{"formula": "ScAl3O6", "sg": "No. 187", "xc": "DFT-PBEsol", "average volume per atom [Å3/atom]": 10.1}
{"formula": "Ba3Sr3As2PBr3", "sg": "No. 8", "case": "+2.4% isotropic strain within the (010) plane", "xc": "DFT-PBEsol", "remark": "doubtful", "mean electronic dielectric constant ε∞": 5.923, "polarization-averaged long-wavelength refractive index": 2.434}
{"formula": "Nb3Cr", "sg": "Immm", "xc": "MS-PBEl", "electronic DOS in a window of about ±0.2 eV centered on the Fermi energy [states/eV per atom]": 1.040, "mean carrier speed at the Fermi energy [10⁵ m/s]": 4.061}
{"formula": "SnGe2SiSe8", "sg": "No. 81", "xc": "DFT-HSE06", "formation enthalpy [eV atom⁻¹]": -0.37}
{"formula": "Mg2AlIn3O8", "sg": "R-3m", "xc": "DFT-PBEsol", "average electron effective mass [mₑ]": 0.27}
{"formula": "HfTi2GeC4", "sg": "P3m1", "xc": "DFT-PBEsol", "remark": "doubtful", "static dielectric constant ε0": 28.3}
{"formula": "CaHfSb", "sg": "P4/nmm", "xc": "DFT-r2SCAN", "electronic DOS in a window of about ±0.2 eV centered on the Fermi energy [states/eV per atom]": 0.316, "direction-averaged Drude plasma frequency [eV]": 2.818, "basal-plane Drude plasma energy ħω_p [eV]": 3.406, "bare c-axis plasma frequency ωp,c [eV]": 0.786, "product of resistivity and electron mean free path, averaged over directions [10⁻¹⁶ Ω m²]": 33.31, "basal-plane ρλ [10⁻¹⁶ Ω m²]": 22.72}
{"formula": "Co3InN", "sg": "No. 221", "xc": "DFT-HSE06", "electronic DOS in a window of about ±0.4 eV centered on the Fermi energy [states/eV per atom]": 0.216, "near-EF spin polarization [%]": -45.24, "maximum local spin moment [Bohr magnetons]": 1.194}
{"formula": "NbCo2Zn", "sg": "Fm-3m", "case": "+2.4% biaxial strain in the (001) plane, other dimensions held", "xc": "DFT-PBEsol", "lowest Γ-point phonon frequency excluding acoustic modes (imaginary reported as negative) [cm^-1]": 182.5}
{"formula": "CaCo2O6", "sg": "No. 162", "xc": "PBEsol+SOC", "magnetic moment per atom [Bohr magnetons per atom]": 0.44}
{"formula": "InHgBi2As2", "sg": "No. 6", "xc": "DFT-PBEsol", "lowest Γ-point phonon frequency excluding acoustic modes (imaginary reported as negative) [cm^-1]": 34.47}
{"formula": "Cu2SiS3", "sg": "No. 36", "case": "-1% isotropic strain within the (001) plane", "xc": "PBE0-1/3", "lowest Γ-point phonon frequency excluding acoustic modes (imaginary reported as negative) [cm^-1]": 66.81}
{"formula": "Ba2LaTaO6", "sg": "No. 148", "case": "+2.4% [1-100] uniaxial strain", "xc": "r2SCAN-L", "average volume per atom [Å3/atom]": 16.3}
{"formula": "SiGeO4", "sg": "P1", "case": "at 2 GPa", "xc": "DFT-HSE06", "remark": "without LO-TO splitting", "highest phonon wavenumber at q = 0 (without LO–TO splitting) [cm^-1]": 1131}
{"formula": "W2TiMoTe8", "sg": "No. 25", "xc": "HSE03", "electronic DOS in a window of about ±0.4 eV centered on the Fermi energy [states/eV per atom]": 0.336}
{"formula": "SnB2TiO6", "sg": "R-3", "case": "-0.8% biaxial strain in the (11-20) plane", "xc": "r2SCAN+rVV10", "average volume per atom [Å3/atom]": 10.9}
{"formula": "CaCuF6", "sg": "No. 148", "case": "-0.8% isotropic strain within the (0001) plane", "xc": "WC", "magnetic moment per atom [Bohr magnetons per atom]": 0.12}
{"formula": "LiBaAs", "sg": "P-6m2", "xc": "DFT (LDA)", "formation enthalpy [eV atom⁻¹]": -0.98}
{"formula": "face-centered tetragonal indium", "case": "+1.6% [110] uniaxial strain", "xc": "DFT-PBEsol", "λep": 0.863, "mean free path of electrons at 300 K [nm]": 10.06, "experiment": "unstrained In (I4/mmm): electron–phonon coupling constant = 0.81 (empirical value)"}
{"formula": "Y2BiSbO8", "sg": "No. 65", "xc": "DFT-PBEsol", "average electron effective mass [mₑ]": 0.28}
{"formula": "ZrHfSe2Te2", "sg": "No. 10", "xc": "r2SCAN+rVV10", "average volume per atom [Å3/atom]": 28.4}
{"formula": "Ag2Co5", "sg": "No. 139", "xc": "DFT-r2SCAN", "remark": "doubtful: it relaxed to a cell whose proportions differ from the given one's by over 8%", "bulk modulus B0 [GPa]": 152}
{"formula": "ScAlN2", "sg": "No. 123", "case": "at a pressure of 2 GPa", "xc": "DFT-PBEsol", "average volume per atom [Å3/atom]": 9.8}
{"formula": "Na3HgF6", "sg": "No. 146", "case": "at a pressure of 8 GPa", "xc": "DFT-HSE06", "remark": "doubtful: a missing or small moment may come from starting with too little spin, or none", "calculated band-gap energy [eV]": 0.00}
{"formula": "CaAl2SiGeO8", "sg": "No. 143", "xc": "DFT-PBEsol", "average electron effective mass [mₑ]": 0.47}
{"formula": "MgAlGaSnAs4", "sg": "I-4", "case": "at 4 GPa", "xc": "MACE-MPA-0 (machine-learned potential)", "lowest Γ-point phonon frequency excluding acoustic modes (imaginary reported as negative) [cm^-1]": 64.99}
{"formula": "Ti2Zn", "sg": "No. 194", "xc": "AM05", "electronic DOS in a window of about ±0.2 eV centered on the Fermi energy [states/eV per atom]": 1.686}
{"formula": "Ag4Hg2Si2Te5Se3", "sg": "No. 1", "xc": "DFT-PBEsol", "average electron effective mass [mₑ]": 0.10}
{"formula": "NaYIn2Cl6", "sg": "No. 146", "xc": "r2SCAN+SOC", "average volume per atom [Å3/atom]": 29.6}
{"formula": "CsNaPH", "sg": "No. 156", "xc": "DFT-PBEsol", "bulk modulus B0 [GPa]": 16}
{"formula": "IrSbTe", "sg": "No. 198", "xc": "DFT-r2SCAN", "lowest Γ-point phonon frequency excluding acoustic modes (imaginary reported as negative) [cm^-1]": 95.22, "directionally averaged lattice thermal conductivity κL at 300 K [W/mK]": 17.35, "average lattice thermal conductivity of the isotopically pure crystal at 300 K [W/mK]": 18.04}
{"formula": "hcp cobalt", "sg": "No. 194", "case": "[1-100]–[0001] shear strain: +1.5%", "xc": "DFT-PBEsol", "magnetic moment per atom [Bohr magnetons per atom]": 1.58, "experiment": "unstrained Co (P63/mmc): saturation moment per atom = 1.72 μB (single crystal, Magnetization curves down to 2.4 K)"}